Simulation summary

Measurements on Rh (fcc, Fm-3m) find a work function of 4.75 eV (polycrystal). When the (301) facet of cubic metallic rhodium (space group Fm-3m) (non-reconstructed, misoriented from the (100) plane) is calculated with RPBE on rescaled PBEsol geometries (remark: not checked against measurements), the work function is 4.53 eV.

Measurements on NbSi2 (P6222) find a work function of 4.19 eV (298 K). When the (11-21) facet of hexagonal niobium disilicide (space group P6_422) (outer planes as cut: NbSi2/Si/NbSi/Si at depths of 0.0/0.3/0.4/1.8 Å) is calculated with r2SCAN+rVV10//rev-vdW-DF2 (remark: not checked against measurements), the work function is 4.36 eV.

In experiments on IrSi (Pnma), the work function is 5.08 eV (photoemission in UHV). When the (201) facet of orthorhombic iridium monosilicide (space group Pnma) (outer planes as cut: Ir/Si/Si/Ir at depths of 0.0/0.4/0.7/1.1 Å, axes: 5.6 × 3.3 × 6.3 Å) is calculated with rev-vdW-DF2 (remark: not checked against measurements), the work function is 5.01 eV.

As measured, VSi2 (P6222) has a work function of 3.2 eV (298 K). We ran r2SCAN+rVV10//rev-vdW-DF2 on the (10-10) facet of hexagonal vanadium disilicide (space group P6_222) (outer planes as cut: Si/V2/Si/Si2 at depths of 0.0/0.7/1.4/2.0 Å) (remark: not checked against measurements) and found that its work function is 4.37 eV.

We ran LDA on rescaled PBEsol geometries on the (3 -1 1) surface of cubic titanium mononitride (space group Fm-3m) (vicinal of (100), no reconstruction, 2nd-lowest-energy step termination at mid-range μ in PBEsol, lowest CN = 3 (Ti), N step excess of −0.5 atoms per period over bulk and terrace contributions) (remark: not checked against measurements) and found that its work function is 3.58 eV.

In experiments on NiAl (CsCl structure (B2), Pm-3m), the work function is 4.81 eV ((110) face, photoemission low-energy cutoff). When the (210) facet of cubic nickel monoaluminide (space group Pm-3m) (unreconstructed, vicinal to (110), most stable step-edge termination (PBEsol, mid-range chemical potentials), lowest-coordinated atom 8-fold Al, excess of 0.5 Al atoms per period relative to bulk plus terraces) is calculated with RPBE on rescaled PBEsol geometries (remark: not checked against measurements), the work function is 4.23 eV.

As measured, the (111) surface of Ag (Fm-3m) has a work function of 4.46 eV (single crystal, (111) face). When the (111) facet of cubic elemental silver (space group Fm-3m) (no reconstruction) is calculated with PBEsol (remark: not checked against measurements), the work function is 4.57 eV.

Measurements on CoSi (P213) find a work function of 4.87 eV (polycrystal). When the (110) facet of cubic cobalt monosilicide (space group P2_13) (outer planes as cut: CoSi/Si/Si/CoSi at depths of 0.0/0.6/1.0/1.6 Å) is calculated with rev-vdW-DF2 (remark: not checked against measurements), the work function is 5.00 eV.

When Mo (bcc, Im-3m) is measured, the work function is 4.3 eV (approximate). When the (501) surface of Mo (space group Im-3m) (unreconstructed, vicinal to (100)) is calculated with LDA on rescaled PBEsol geometries (remark: not checked against measurements), the work function is 4.16 eV.

As measured, Ni2Si (Pnma) has a work function of 4.94 eV. When the (110) facet of orthorhombic dinickel silicide (space group Pnma) (outer planes as cut: Ni/Ni/Ni/Ni at depths of 0.0/0.4/0.6/1.0 Å, axes: 5.0 × 3.7 × 7.0 Å) is calculated with RPBE//rev-vdW-DF2 (remark: not checked against measurements), the work function is 4.41 eV.

When TaSi2 (P6422) is measured, the work function is 4.75 eV. When the (10-12) surface of TaSi2 (space group P6422) (outer planes as cut: Si2/Si/TaSi/Ta at depths of 0.0/0.5/0.9/1.3 Å) is calculated with optB88-vdW//rev-vdW-DF2 (remark: not checked against measurements), the work function is 4.94 eV.

When the (6 5 -1) surface of cubic niobium metal (space group Im-3m) (non-reconstructed, misoriented from the (110) plane) is calculated with PBEsol (remark: not checked against measurements), the work function is 4.37 eV.

We ran PBEsol on Al(111) with Ta in a quarter of its top layer (remark: the added element's arrangement is assumed) and found that its work function is 4.18 eV.

Experiment gives NiSi (Pnma) a work function of 4.82 eV. When the (102) surface of NiSi (space group Pnma) (outer planes as cut: Ni/Si/Ni/Si2 at depths of 0.0/0.5/0.6/0.9 Å, axes: 5.2 × 3.4 × 5.6 Å) is calculated with r2SCAN+rVV10//rev-vdW-DF2 (remark: not checked against measurements), the work function is 4.69 eV.

We ran RPBE//rev-vdW-DF2 on the (101) facet of tetragonal pentamolybdenum trisilicide (space group I4/mcm) (outer planes as cut: Si/Mo/MoSi/Mo at depths of 0.0/0.3/0.4/0.5 Å, axes: 9.7 × 9.7 × 4.9 Å) (remark: not checked against measurements) and found that its work function is 4.28 eV.

When Ru (hcp, P63/mmc) is measured, the work function is 4.71 eV (298 K). When the (20-21) surface of Ru (space group P63/mmc) (unreconstructed, terrace ending in a close pair of planes, vicinal to (10-11), second lowest-energy edge termination in PBEsol, whose least coordinated atom is Ru with 6 neighbours) is calculated with PBEsol (remark: not checked against measurements), the work function is 4.60 eV.

As measured, Cu (Fm-3m) has a work function of 4.8 eV (surface before alkali metal deposition). When the (401) facet of cubic copper (space group Fm-3m) (non-reconstructed, misoriented from the (100) plane) is calculated with PBEsol (remark: not checked against measurements), the work function is 4.49 eV.

When the (110) facet of monoclinic CuAl (space group C2/m) (outer planes as cut: Cu/Al/Cu/Al at depths of 0.0/0.2/0.6/1.0 Å, axes: 12.1 × 4.1 × 6.9 Å) is calculated with optB88-vdW//rev-vdW-DF2 (remark: not checked against measurements), the work function is 4.69 eV.

When the (110) facet of tetragonal vanadium trialuminide (space group I4/mmm) (outer planes as cut: AlV/Al2/AlV/Al2 at depths of 0.0/1.3/2.7/4.0 Å, axes: 3.8 × 3.8 × 8.3 Å) is calculated with optB88-vdW//rev-vdW-DF2 (remark: not checked against measurements), the work function is 4.57 eV.

In experiments on TiSi2 (Fddd), the work function is 3.95 eV. We ran optB88-vdW//rev-vdW-DF2 on the (110) surface of TiSi2 (space group Fddd) (outer planes as cut: Si2/Ti2/Si2/Si2 at depths of 0.0/0.7/1.4/2.1 Å, axes: 4.8 × 8.3 × 8.5 Å) (remark: not checked against measurements) and found that its work function is 4.35 eV.

We ran rev-vdW-DF2 on the (111) facet of cubic ruthenium aluminide (space group Pm-3m) (outer planes as cut: Al/Ru/Al/Ru at depths of 0.0/0.9/1.7/2.6 Å) (remark: not checked against measurements) and found that its work function is 4.67 eV.

We ran RPBE on rescaled PBEsol geometries on the (3 2 -3) surface of tungsten disilicide (C11b structure, unreconstructed, vicinal to (110)) (remark: not checked against measurements) and found that its work function is 4.24 eV.

Experiment gives PtSi (Pnma) a work function of 5.4 eV (approximate mid-value of reported values). When the (102) facet of orthorhombic platinum silicide (space group Pnma) (outer planes as cut: Pt/Si/Pt/Pt at depths of 0.0/0.1/0.7/1.3 Å, axes: 5.7 × 3.6 × 6.0 Å) is calculated with rev-vdW-DF2 (remark: not checked against measurements), the work function is 4.85 eV.

In experiments on ZrAl3 (phase not stated), the work function is 3.31 eV (1400 K, approximate). When the (103) facet of tetragonal zirconium trialuminide (space group I4/mmm) (outer planes as cut: Al/Al/Al/Al at depths of 0.0/0.4/0.8/1.2 Å, number 1 by rising energy of 2 such terminations, which differ deeper down, axes: 4.0 × 4.0 × 17.3 Å) is calculated with RPBE//rev-vdW-DF2 (remark: not checked against measurements), the work function is 4.23 eV.